compound; space group; measured; functional; volume [Å³ per atom]
AuRuO2; R-3m, rhombohedral; -; DFT (r2SCAN); 12.4
VNiC; Cmcm, orthorhombic; -; DFT (r2SCAN); 9.1
VTlH; P-1; -; DFT (r2SCAN); 15.5
MgSiO2(TeO3); Pbcn, orthorhombic; -; r2SCAN+rVV10; 14.6
Ni15S32; R-3, rhombohedral; -; DFT (r2SCAN); 15.5
Cr2Co3H6; C2/m, monoclinic; -; DFT (r2SCAN); 6.8
TaMn2B4; Immm, orthorhombic; -; DFT (r2SCAN); 8.8
KBaBi2MnFe3O10; Pmm2, orthorhombic; -; DFT (r2SCAN); 13.2
Y2PtGe; P21/m; -; DFT (r2SCAN); 22.9
Cs4Sn2Ge7; Fmm2, orthorhombic; -; hybrid DFT (HSE06); 39.4
Zn3CrN4; I-42m, tetragonal; -; DFT (r2SCAN); 11.2
Nb12VO12; Im-3m, cubic; -; DFT (r2SCAN); 12.2
MnNbPO2(PO4); P2_1/c, monoclinic; -; r2SCAN+U+rVV10; 12.8
Ti3W4B8; P4_2mc, tetragonal; -; DFT (PBEsol); 9.8
BiOS; P-1, triclinic; -; r2SCAN+rVV10; 19.8
YAuRu2O6; Cmcm, orthorhombic; -; DFT (r2SCAN); 12.7
MgSc2O4; P4_122, tetragonal; -; r2SCAN+U; 11.9
NbAsS5; P-1, triclinic; -; r2SCAN+rVV10; 22.6
MnNS; C2/m, monoclinic; -; r2SCAN+rVV10; 21.9
Sn2MoO4; P1, triclinic; -; r2SCAN+rVV10; 18.0
CrReO4; P-1, triclinic; CrReO4 (C2/m): volume = 10.23 Å³/atom (diffraction); r2SCAN+U; 10.2
Sc2SnS4; Cmc2_1, orthorhombic; -; r2SCAN+rVV10; 21.4
Bi2SnO6; P-31c, trigonal; -; DFT (r2SCAN); 14.4
Mg2Ta8V3Be36C30; P4/mmm, tetragonal; -; DFT (r2SCAN); 8.1